## Li2VTaO6 (space group No. 146), using the Li2NbTaO6 cell parameters
r²SCAN results
computed smallest direct gap: 3.063 eV

## Cu6CdCl8 (space group No. 225)
PET-MAD-S 1.6 (machine-learned potential) results
formation energy: -0.60 eV/atom

## Sr2NbTiO6 (space group P4/mmm)
GGA-PBEsol results
bulk modulus: 186 GPa

## ordered Mg0.25Cd0.25Zn0.5S (space group No. 156), uniaxial strain ε = -2% along [0001]
GGA-PBEsol results
electron effective mass: 0.16 m_e

## InAlPBi (space group R3m), on the lattice of InAlPSb
MACE-MPA-0 (machine-learned potential) results
lowest optical phonon at the zone centre (negative if imaginary): 42.69 cm⁻¹

## KCuH2O2 (space group No. 5)
r²SCAN results
computed band gap: 2.61 eV

## PbSnO3 (space group No. 99), at a pressure of 4 GPa
GW (G0W0@PBE) results
computed smallest direct gap: 3.989 eV
lab value: PbSnO3 (Fd-3m) at ambient pressure: band gap = 2.8 eV (powder, UV-vis diffuse reflectance)

## SnPb3C2Ge2 (space group No. 25)
GGA-PBE results
formation energy: 0.90 eV/atom

## W2MoO9 (space group No. 65)
HSE06@PBE results
computed band gap: 1.87 eV

## HfTiVN3 (space group No. 156)
PET-OMat-S (machine-learned potential) results
shear modulus (Hill average): 137.8 GPa
Young's modulus (Hill average): 346.6 GPa
elastic constant C11: 391.9 GPa
elastic constant C12: 133.3 GPa
elastic constant C13: 169.8 GPa
elastic constant C33: 415.7 GPa

## DyNbS4 (space group I-4m2), at 3 GPa
GGA-PBEsol results
remark: doubtful
density of states within about 0.2 eV of the Fermi level: 1.611 states/eV per atom

## B3PAs2 (space group No. 44), +2.4% equibiaxial strain in (100), other strain components zero
r²SCAN results
mean distance to the nearest neighbour: 2.027 Å
shortest distance from As to its first shell of neighbours: 2.079 Å
longest distance from As to its first shell of neighbours: 2.124 Å

## ordered Ge0.5Si0.5O2 (space group No. 14), uniaxial strain ε = +0.5% along [100]
GGA-PBE results
volume: 8.8 Å³/atom

## Pb4Bi2PN (space group No. 38)
r²SCAN+SOC results
density of states within about 0.2 eV of the Fermi level: 0.455 states/eV per atom

## Au3Cd (space group No. 221)
AM05 results
lowest optical phonon at the zone centre (negative if imaginary): 76.11 cm⁻¹

## HfCrC2 (space group No. 123)
MACE-MPA-0 (machine-learned potential) results
remark: not the ground state; without LO-TO splitting
highest zone-center phonon: 661 cm-1